First-principles data

* Al3P2As (space group Imm2), (100)-oriented surface, 5.8 Å thick: DFT-LDA electron affinity χ 5.36 eV
* ordered Hf0.5Zr0.5O2 (space group P21), (001)-oriented surface, 15.6 Å thick: HSE06@PBE electron affinity χ 1.29 eV
* ordered PtGe0.5Si0.5 (space group Pm), indium dopant on a germanium site (site 4 of 4), on 1 of 8 sublattice sites: DFT (PBEsol) substitution energy 0.03 eV
* ordered AlP0.75Sb0.25 (space group Cm): r2SCAN meta-GGA a-axis length 13.24 Å, b-axis lattice constant 3.989 Å, unit-cell edge length c 6.918 Å
* calcium magnesium disilicate diopside: mBJ computed largest gap near EF 7.274 eV, computed HOMO-LUMO gap 7.274 eV
* TaSiC2 (space group R3m), (11-20)-oriented surface, 8.0 Å thick: DFT (PBE) near-Fermi-level density of states (DOS, window half-width ≈ 0.2 eV) 0.242 states/eV per atom
* K4CdP2 (space group R-3m), neutral K vacancy (10-fold site), 28-atom cell: r2SCAN meta-GGA total spin moment ms of the cell 0.999 Bohr magnetons, maximum local spin moment 0.074 Bohr magnetons
* YInB2N4 (space group Cm), (010)-oriented surface, 7.2 Å thick: DFT (PBEsol) computed lowest direct bandgap 1.155 eV
* CaMgScGe2 (space group Cmmm): DFT (PBEsol) crystallographic density Dx 4.031 g/cm³, mean nearest-neighbor separation 2.736 Å, a-axis length 9.823 Å, b-axis lattice constant 10.19 Å, unit-cell edge length c 4.191 Å, Sc–neighbour distance averaged over the 6 closest atoms 2.915 Å
* ordered In0.5Ga1.5O3 (space group Cm), neutral indium on the gallium site (site 2 of 3), 30-atom host supercell, chemical potentials taken from the elemental phases: RPBE (remark: doubtful: it includes the strain energy of another functional's geometry) defect formation enthalpy ΔHf 1.85 eV
* Sn2Sb4S3Te5 (space group Pm): rev-vdW-DF2 volume per atom 29.8 Å3/atom
* Fe3Co (space group Immm): PET-OMat-S (machine-learned potential) enthalpy of formation -0.04 eV atom⁻¹
* Hf3Ti3O (space group Cm): LAK (remark: doubtful: it includes the strain energy of another functional's geometry) enthalpy of formation -0.83 eV atom⁻¹
* ordered K0.5Na0.5I (space group R-3m): DFT (PBEsol) enthalpy of formation -1.53 eV atom⁻¹
* MnGaGe (space group P4/nmm), (001)-oriented surface, 17.6 Å thick: DFT (PBE) E_surf 1.06 J/m²
* GeSi2N4 (space group Pm), S substituting for N (site 5 of 8), 1 in 16: DFT (PBE) a-axis length 7.711 Å, b-axis lattice constant 2.982 Å, unit-cell edge length c 7.903 Å, mean dopant-site bond length (CN = 3) 2.297 Å, volume change per atom 1.491 %
* MnFeSb (space group P-62m): DFT-LDA (remark: doubtful: it includes the strain energy of another functional's geometry) enthalpy of formation 0.40 eV atom⁻¹
* Hf2ZrCN2 (space group P3m1), titanium dopant on a hafnium site (next to 3 C and 3 N), on 1 of 8 sublattice sites: r2SCAN meta-GGA a-axis length 3.235 Å, unit-cell edge length c 7.914 Å, mean dopant-site bond length (CN = 6) 2.272 Å, volume change per atom -1.233 %
* CaV2O6 (calcium metavanadate) (space group C2/m), (110)-oriented surface, 13.8 Å thick: DFT (PBEsol) electron affinity χ 4.89 eV
* CdTe (cadmium(II) telluride), thin (10-10)-oriented layer, about 12 Å thick, with sulfur in place of the outermost tellurium: DFT (PBEsol) computed lowest direct bandgap 0.945 eV
* GaN (gallium mononitride): HSE06@PBE computed energy band gap 3.20 eV [experimental value: band gap = 3.4 eV (hexagonal)]
* Al4PAs2Sb (space group Cm), (010)-oriented surface, 6.1 Å thick: optB88-vdW ionization potential 5.31 eV
* ordered CdTe0.75Se0.25 (space group P-43m): BLYP volume per atom 35.9 Å3/atom
* ordered GaP0.5As0.5 (space group P3m1), (11-20)-oriented surface, 7.9 Å thick: r2SCAN meta-GGA ionization potential 5.60 eV
* Li3SbTe4 (space group P-43m), arsenic dopant on a tellurium site, on 1 of 16 sublattice sites: DFT (PBE) substitution energy 1.67 eV
* TaNbN2 (space group Imm2): PET-OMAD-S (machine-learned potential) bulk modulus B0 308 GPa
* wurtzite GaAs (space group P63mc): DFT (PBEsol) volume per atom 23.0 Å3/atom [experimental value: GaAs (F-43m): volume = 22.59 Å³/atom (diffraction)]
* VNbSe2S2 (space group P3m1), arsenic dopant on a selenium site (next to 3 Nb), on 1 of 8 sublattice sites: vdW-DF-cx (remark: doubtful: it includes the strain energy of another functional's geometry) substitution energy 1.13 eV
* B1 sodium iodide, (001)-oriented surface, 12.8 Å thick: PET-OMat-S (machine-learned potential) E_surf 0.08 J/m²
* SnS2 (stannic sulfide) (space group Pa-3), (110)-oriented surface, 6.8 Å thick: DFT (PBE) electron affinity χ 5.24 eV [experimental value: SnS2 (P-3m1): electron affinity = 4.16 eV (single crystal, 300 K, slight surface contamination, possible band bending, XPS and IPES)]
* Cs2PdHgI6 (space group I4/mmm): PW91 volume per atom 43.6 Å3/atom
* ordered W0.5Mo0.5Te2 (space group P-6m2), iron dopant on a molybdenum site, on 1 of 4 sublattice sites: DFT-LDA total spin moment ms of the cell 2 Bohr magnetons, maximum local spin moment 1.996 Bohr magnetons